{"formula": "orthorhombic intermetallic FeCo3", "sg": "Cmmm", "xc": "MEAM (force field)", "volume [Å³ per atom]": 11.3}
{"formula": "hexagonal Al1 B7 P8", "sg": "P-6m2", "xc": "PBE+D3(BJ)", "volume [Å³ per atom]": 16.8}
{"formula": "monoclinic mercury zinc telluride Hg2ZnTe3", "sg": "C2", "case": "(100) biaxial strain, ε = -2%", "xc": "r2SCAN meta-GGA", "volume [Å³ per atom]": 30.1}
{"formula": "ferroelectric sodium nitrite", "case": "uniaxial strain ε = +0.8% along [010]", "xc": "GGA-PBE", "volume [Å³ per atom]": 14.0, "lab value": "unstrained NaNO2 (Imm2): volume = 13.00 Å³/atom (30 K, diffraction)"}
{"formula": "rhombohedral As3 P1 Pb2 Zn2", "sg": "R3m", "xc": "PET-MAD-S 1.6 (machine-learned potential)", "volume [Å³ per atom]": 26.0}
{"formula": "monoclinic ordered Sn0.25Si0.25Ge0.5", "sg": "Cm", "case": "(001) biaxial strain, ε = +2%", "xc": "PET-OMat-S (machine-learned potential)", "volume [Å³ per atom]": 26.3}
{"formula": "tetragonal Ca2 Ge1 O6 V1", "sg": "P4/mmm", "xc": "GGA-PBEsol", "volume [Å³ per atom]": 10.6}
{"formula": "tetragonal NiSi2 (nickel disilicide)", "sg": "I4/mmm", "xc": "r2SCAN meta-GGA", "volume [Å³ per atom]": 12.5, "lab value": "NiSi2 (Fm-3m): volume = 13.17 Å³/atom (diffraction)"}
{"formula": "orthorhombic O8 Si3 W1", "sg": "Pmm2", "xc": "MACE-MPA-0 (machine-learned potential)", "volume [Å³ per atom]": 9.2}
{"formula": "monoclinic AlTaO4 (aluminum tantalate)", "sg": "P2/c", "xc": "MACE-MPA-0 (machine-learned potential)", "volume [Å³ per atom]": 10.4, "lab value": "AlTaO4 (C2/m): volume = 11.73 Å³/atom (diffraction)"}
{"formula": "trigonal magnesium cadmium sulfide MgCd2S3", "sg": "P3m1", "xc": "DFT-LDA", "volume [Å³ per atom]": 23.8}
{"formula": "orthorhombic C1 Fe1 Ru1 S1", "sg": "Pmn21", "xc": "GGA-PBEsol", "volume [Å³ per atom]": 10.7}
{"formula": "monoclinic indium gallium aluminum oxide In2GaAlO6", "sg": "Cm", "xc": "r2SCAN meta-GGA", "volume [Å³ per atom]": 11.6}
{"formula": "tetragonal lead calcium tin oxide PbCaSn2O6", "sg": "P4/mmm", "case": "at p = 12 GPa", "xc": "PET-MAD-S 1.6 (machine-learned potential)", "volume [Å³ per atom]": 12.4}
{"formula": "rhombohedral potassium rubidium cadmium oxide KRbCd2O3", "sg": "R-3m", "case": "at p = 1 GPa", "xc": "DFT-LDA", "volume [Å³ per atom]": 23.2}
{"formula": "In4As3P", "sg": "P-43m", "xc": "GGA-PBE", "volume [Å³ per atom]": 28.8}
{"formula": "rhombohedral scandium indium gallium oxide ScInGa2O6", "sg": "R3", "case": "(0001) biaxial strain, ε = -0.5%", "xc": "PET-OMAD-S (machine-learned potential)", "volume [Å³ per atom]": 10.8}
{"formula": "tetragonal rubidium mercury fluoride Rb2HgF4", "sg": "I4/mmm", "xc": "SevenNet-0+D3(BJ) (machine-learned potential)", "volume [Å³ per atom]": 21.1}
{"formula": "Ge3Si3N8", "sg": "P-6", "case": "+2% biaxial strain in the (0001) plane", "xc": "GGA-PBE", "volume [Å³ per atom]": 12.0}
{"formula": "trigonal yttrium lutetium fluoride YLu2F9", "sg": "P-3m1", "case": "uniaxial strain ε = +2% along [11-20]", "xc": "SevenNet-l3i5 (machine-learned potential)", "volume [Å³ per atom]": 14.4}
{"formula": "zinc-blende aluminum phosphide", "sg": "F-43m", "xc": "r2SCAN meta-GGA", "volume [Å³ per atom]": 20.5}
{"formula": "tetragonal copper lead arsenide CuPbAs", "sg": "P42/mmc", "xc": "r2SCAN meta-GGA", "volume [Å³ per atom]": 26.7}
{"formula": "hcp aluminum", "sg": "P63/mmc", "xc": "MACE-MPA-0 (machine-learned potential)", "volume [Å³ per atom]": 16.5, "lab value": "Al (Fm-3m): volume = 16.60 Å³/atom (diffraction)"}
{"formula": "trigonal zirconium titanium nitride ZrTi2N3", "sg": "P-3m1", "xc": "GGA-PBE", "volume [Å³ per atom]": 10.5}
{"formula": "orthorhombic lead hafnium niobium oxide Pb3HfNb2O9", "sg": "Cmmm", "case": "(100) biaxial strain, ε = +1%", "xc": "DFT-LDA", "volume [Å³ per atom]": 13.2}
{"formula": "monoclinic ordered Ge0.25Si0.75O2", "sg": "C2/m", "case": "(100) biaxial strain, ε = +2%", "xc": "PET-MAD-S 1.6 (machine-learned potential)", "volume [Å³ per atom]": 8.3}
{"formula": "orthorhombic ordered InTe0.5S0.5", "sg": "Fmmm", "case": "(001) biaxial strain, ε = -0.5%", "xc": "MACE-MPA-0 (machine-learned potential)", "volume [Å³ per atom]": 31.0}
{"formula": "monoclinic Ge1 Mg2 O6 Sn1", "sg": "Cc", "xc": "MACE-MPA-0 (machine-learned potential)", "volume [Å³ per atom]": 13.2}
{"formula": "hexagonal yttrium lutetium oxide YLuO3", "sg": "P63/mmc", "xc": "r2SCAN+rVV10", "volume [Å³ per atom]": 14.6}
{"formula": "monoclinic C5 Nb3 Si3", "sg": "Cm", "xc": "PET-OMat-S (machine-learned potential)", "volume [Å³ per atom]": 10.9}
{"formula": "stannite copper cadmium tin sulfide", "case": "(001) biaxial strain, ε = +2.4%", "xc": "PBE+D3", "volume [Å³ per atom]": 21.7}
{"formula": "Cd2OS", "sg": "P3m1", "case": "+3.6% biaxial strain in the (0001) plane", "xc": "rev-vdW-DF2", "volume [Å³ per atom]": 21.8}